Experimentally, Hg2SO4 (P2/c) has a = 6.277, b = 4.429, c = 8.36 Å (single crystal, 295 K, single-crystal X-ray diffraction, on the paper's own axes).
Task: estimate the r2SCAN+D3(BJ) result for monoclinic Hg2SO4 (No. 13) (-0.8% uniaxial strain parallel to [010]).
Answer: unit cell dimension a 6.341 Å, unit-cell parameter b 4.359 Å, c-axis length 8.397 Å, ρ 7.121 g/cm³, ⟨d_NN⟩ 1.688 Å and shortest S nearest-neighbour distance 1.457 Å

Q: What does PET-OMat-S (machine-learned potential) give for tetragonal BaLi2GeS4 (No. 121)?
A: The atomic volume is 23.0 Å³ per atom.